Computed values

| formula | space group | case | functional | remark | result | lab value |
|---|---|---|---|---|---|---|
| Ag$_3$Pd | P$\bar{6}$m2, no. 187 | - | r²SCAN+rVV10 | - | elastic Debye temperature 255.3 K | - |
| HfPt$_4$Si$_3$ | Pm, no. 6 | - | PBE | doubtful: it includes the strain energy of another functional's geometry | formation energy -0.70 eV/atom | - |
| Rb | Im$\bar{3}$m, no. 229 | - | PBE+D3(BJ) | - | calculated band gap 0.00 eV | band gap = 0 eV (a metal, no gap) |
| NbTaO$_5$ | P2/m, no. 10 | at 20 GPa | LDA | - | electron effective mass 0.94 m_e | - |
| rock-salt ZrC | Fm-3m | - | PBE | - | volume 13.0 Å³/atom | volume = 12.98 Å³/atom (298 K, diffraction) |
| ordered Sn$_{0.25}$Ge$_{0.75}$S | Pm, no. 6 | - | LAK | - | electron effective mass 0.27 m_e | - |
| In$_3$SrNaP$_4$ | P$\bar{4}$3m, no. 215 | biaxially strained by +1% in the (001) plane | r²SCAN | - | volume 28.0 Å³/atom | - |
| ordered Mg$_{0.5}$Zn$_{0.5}$Se | P$\bar{4}$m2, no. 115 | - | HSE06@PBE | - | calculated band gap 2.65 eV | - |
| rhombohedral BaTiO3 | R3m | -2% biaxial strain in the (0001) plane | PBEsol | - | calculated smallest direct gap 2.778 eV | unstrained BaTiO3 (P4mm): smallest direct gap = 3.05 eV (298 K, optical absorption) |
| Al$_2$GaB$_2$N$_5$ | R3m, no. 160 | - | r²SCANh | - | calculated band gap 3.96 eV | - |
| MnLiO$_2$ | Fddd, no. 70 | biaxially strained by -1.5% in the (001) plane | RPBE | - | largest spin moment on one atom 3.369 μB | unstrained MnLiO2 (Pmmn): ordered moment = 3.69 μB (for Mn, 11 K, neutron powder diffraction) |
| Al$_2$Bi$_5$LaO$_{12}$ | Cm, no. 8 | - | PBE | - | calculated smallest direct gap 2.814 eV | - |
| MnS | Cmc2$_1$, no. 36 | uniaxial strain ε = +1.5% along [100] | PBEsol | doubtful | electron effective mass 2.16 m_e | - |
| fluorite-type MgF$_2$ | - | - | PBE | - | formation energy -3.39 eV/atom | MgF2 (rutile, P42/mnm): formation enthalpy = -1124 kJ/mol |
| W2MoS6 | P3m1 | -1.5% biaxial strain in the (0001) plane | r²SCAN | - | calculated smallest direct gap 1.788 eV | - |
| Li$_2$SbNbO$_6$ | R$\bar{3}$, no. 148 | +2% strain along [11$\bar{2}$0], no Poisson relaxation | PET-OMat-S (machine-learned potential) | - | energy relative to the unstrained cell 3.407 meV/atom; uniaxial stress, positive in tension 4.929 GPa | - |
| NiYSrO$_4$ | Pnma, no. 62 | - | r²SCAN | - | magnetic moment 0.14 μB/atom | - |
| Ge2S2SeTe | P3m1 | - | PBE+D3(BJ) | - | density 5.249 g/cm³; mean distance to the nearest neighbour 2.546 Å; lattice constant a 3.487 Å; lattice constant c 12.49 Å; mean distance from the Ge site to its 6 nearest neighbours 2.603 Å | - |
| cubic CdTe | F$\bar{4}$3m, no. 216 | - | PBEsol | - | bulk modulus 42 GPa | bulk modulus = 42 GPa (cubic ZnS type, mean cation polyhedral modulus, equals crystal's by symmetry) |
| PdPtSi | F$\bar{4}$3m, no. 216 | - | SevenNet-0 (machine-learned potential) | - | formation energy -0.72 eV/atom | - |
| GeSi5N8 | Pm | -1% biaxial strain in the (001) plane | PET-OMat-S (machine-learned potential) | - | volume 10.8 Å³/atom | - |
| PtCo$_2$RuSi$_8$ | R3m, no. 160 | biaxially strained by -2% in the (0001) plane | PBE | - | density of states within about 0.4 eV of the Fermi level 0.336 states/eV per atom; energy relative to the unstrained cell 6.504 meV/atom; mean in-plane stress, positive in tension -2.907 GPa | - |
| rock salt PbTe | Fm$\bar{3}$m, no. 225 | - | PBEsol | - | birefringence (extraordinary less ordinary index) 0.000 | - |
| ordered Mg$_{0.75}$Zn$_{0.25}$O | P4/mmm, no. 123 | - | r²SCAN | doubtful: it includes the strain energy of another functional's geometry | energy relative to the R-3m structure -0.90 meV/atom | - |
| maldonite (BiAu$_2$) | - | - | PBEsol | - | density of states within about 0.2 eV of the Fermi level 0.229 states/eV per atom | - |
| AlZr$_4$HfN$_6$ | Pm, no. 6 | - | MACE-MPA-0 (machine-learned potential) | - | lowest optical phonon at the zone centre (negative if imaginary) 98.79 cm⁻¹ | - |
| Ge$_2$SbGaTe$_5$ | P3m1, no. 156 | biaxially strained by +1.6% in the (0001) plane | rev-vdW-DF2 | - | lattice constant a 4.262 Å; lattice constant c 16.45 Å; density 6.255 g/cm³; mean distance to the nearest neighbour 2.944 Å; shortest distance from Ge to its first shell of neighbours 2.951 Å; longest distance from Ge to its first shell of neighbours 3.011 Å | - |
| Ta$_2$CaPbO$_6$ | P4/mmm, no. 123 | at 8 GPa | optB88-vdW | - | density of states within about 0.2 eV of the Fermi level 0.374 states/eV per atom | - |
| Li5AgCl6 | P-3m1 | -3% uniaxial strain along [1-100] | PET-MAD-S 1.6 (machine-learned potential) | - | energy relative to the unstrained cell 2.601 meV/atom; uniaxial stress, positive in tension -1.607 GPa | - |
| rock-salt HfC | Fm-3m | - | r²SCAN | - | density of states within about 0.2 eV of the Fermi level 0.120 states/eV per atom; shear modulus (Hill average) 198.2 GPa; Young's modulus (Hill average) 470.8 GPa; elastic constant C11 535.0 GPa; elastic constant C12 109.5 GPa; elastic constant C44 189.0 GPa | shear modulus = 179 GPa (ceramic, 298 K, self-bonded sintered compact), Young's modulus = 461 GPa (B1 NaCl, 298 K), C11 = 500 GPa, C12 = 114 GPa (B1 NaCl, 298 K), C44 = 180 GPa |
| ordered In$_{0.5}$Ga$_{0.5}$As$_{0.5}$Sb$_{0.5}$ | Pmm2, no. 25 | biaxially strained by -1.5% in the (001) plane | LAK | - | energy relative to the unstrained cell 3.829 meV/atom; mean in-plane stress, positive in tension -1.377 GPa | - |
| HfSiC$_2$ | P3m1, no. 156 | ordering with P3m1 symmetry, 38% of pairs unlike | optB88-vdW | - | volume 13.1 Å³/atom | - |